Simulation summary

* L12 FeNi3 (Pm-3m): r²SCAN+D3 bulk modulus 219 GPa
* smithsonite (zinc(II) carbonate) (R-3c): optB88-vdW, Reuss's bound, as under hydrostatic pressure bulk modulus 120 GPa [lab value: bulk modulus = 124 GPa]
* ulexite (NaCaB5O6(OH)6·5H2O): rev-vdW-DF2 bulk modulus 40 GPa
* half-Heusler BiPdEr: vdW-DF2 bulk modulus 66 GPa
* face-centered tetragonal indium metal: DFT-PBEsol bulk modulus 45 GPa [lab value: bulk modulus = 41 GPa (298 K)]
* zinc-blende CdTe (F-43m): DFT-PBE bulk modulus 35 GPa [lab value: bulk modulus = 42 GPa (zincblende)]
* B2 TiNi (Pm-3m): revPBE+D3 bulk modulus 179 GPa [lab value: bulk modulus = 140 GPa (B2)]
* layered perovskite SRO214: DFT (r2SCAN) bulk modulus 147 GPa
* karrooite (MgTi2O5) (Cmcm): optB86b-vdW bulk modulus 168 GPa [lab value: bulk modulus = 158 GPa (karrooite (pseudobrookite type), disordered cations, K' fixed at 4, high-pressure X-ray diffraction)]
* spinel zinc iron oxide (Fd-3m): BEEF-vdW bulk modulus 149 GPa [lab value: bulk modulus = 174 GPa (powder, synchrotron X-ray diffraction in He or Ne)]
* MgCu2-type Al2Gd: PBE+D3 bulk modulus 82 GPa [lab value: bulk modulus = 78 GPa]
* rock-salt ZrC (Fm-3m): BLYP bulk modulus 207 GPa [lab value: bulk modulus = 209 GPa (ultrasonic)]